First-principles data

HSE06 gives AlInGa6N8 (Cm) a calculated band-gap energy of 2.85 eV.

PBEsol gives a substitutional nitrogen impurity at the boron site in Sc<sub>3</sub>BIn (R-3m) (1 in every 7 substituted) an energy of substitution of -4.28 eV.

PBE predicts that the (001) TaW<sub>2</sub> surface (Fmmm) (slab thickness = 6.7 Å) has a D(E) averaged from about 0.2 eV below to about 0.2 eV above E<sub>F</sub> of 0.957 states/eV per atom.

SevenNet-l3i5 (machine-learned potential) predicts that a neutral nitrogen vacancy defect in NaNCO (R3m) (32-atom cell, chemical potentials of the pure elements) has an energy of formation of 2.25 eV.

RPBE predicts that spinel ZnCr<sub>2</sub>Se<sub>4</sub> (remark: doubtful: it includes the strain energy of another functional's geometry) has a ΔH<sub>f</sub> of -0.56 eV atom⁻¹.

PBEsol predicts that a substitutional oxygen impurity at the nitrogen site (next to 1 C, 3 Hf, 1 N and 3 Zr) in HfZr<sub>3</sub>CN<sub>3</sub> (P3m1) (with 16.7% oxygen) has a D(E) averaged from about 0.4 eV below to about 0.4 eV above E<sub>F</sub> of 0.259 states/eV per atom.

revPBE gives the (001) surface plane of TaSi<sub>2</sub> (tantalum disilicide) (I4/mmm) (slab thickness = 16.3 Å) an E<sub>vac</sub> − E<sub>F</sub> of 4.21 eV. When TaSi2 (P6222) is measured, the work function is 4.71 eV (298 K).

r2SCAN gives neutral antisite sulfur on the selenium sublattice in Zn<sub>2</sub>SeS (P-4m2) (32-atom cell, chemical potentials of the pure elements) an energy of formation of -0.28 eV.

PBEsol predicts that AuCoNi<sub>2</sub>Sn<sub>4</sub> (P2/m) has a mean bond length at the Ni site for 8-fold coordination of 2.626 angstrom and a mean bond length at the Co site for 8-fold coordination of 2.550 angstrom.

r2SCAN gives the (10-10) MnPdGe surface (P-62m) (slab thickness = 16.0 Å) an E<sub>vac</sub> − E<sub>F</sub> of 4.45 eV.

PBEsol predicts that the (100) Ga<sub>5</sub>P<sub>2</sub>As<sub>3</sub> surface (Imm2) (slab thickness = 7.9 Å) (remark: doubtful: the k-points may have missed a band edge, or a crossing of bands) has a CBM depth below vacuum of 4.09 eV.

PBEsol predicts that Bi<sub>2</sub>O<sub>2</sub>Te (bismuth oxytelluride) (I4/mmm) has a unit-cell parameter a of 3.964 angstrom, a unit cell dimension c of 12.61 angstrom, a density of 9.681 g/cm3, a ⟨d<sub>NN</sub>⟩ of 2.547 angstrom and a shortest nearest-neighbor distance of 2.334 angstrom. In the lab, it shows a = 3.98, c = 12.7 Å (tetragonal layered).

PBE gives the (100) Ta<sub>2</sub>VC<sub>3</sub> surface (Immm) (slab thickness = 9.2 Å) a D(E) averaged from about 0.2 eV below to about 0.2 eV above E<sub>F</sub> of 0.475 states/eV per atom.

PBE+D3(BJ) gives ZrPI (P3m1) a unit-cell parameter a of 3.823 angstrom, a unit cell dimension c of 6.225 angstrom, a density of 5.251 g/cm3, a ⟨d<sub>NN</sub>⟩ of 2.692 angstrom and a mean spacing of neighbouring layers of 6.225 angstrom.

PBE0@PBE predicts that CaCd<sub>2</sub>As<sub>2</sub> (P-3m1) has a calculated minimum direct band gap of 1.427 eV.

PBEsol predicts that Mg<sub>2</sub>CdZnO<sub>4</sub> (Pm) has a ΔH<sub>f</sub> of -1.96 eV atom⁻¹.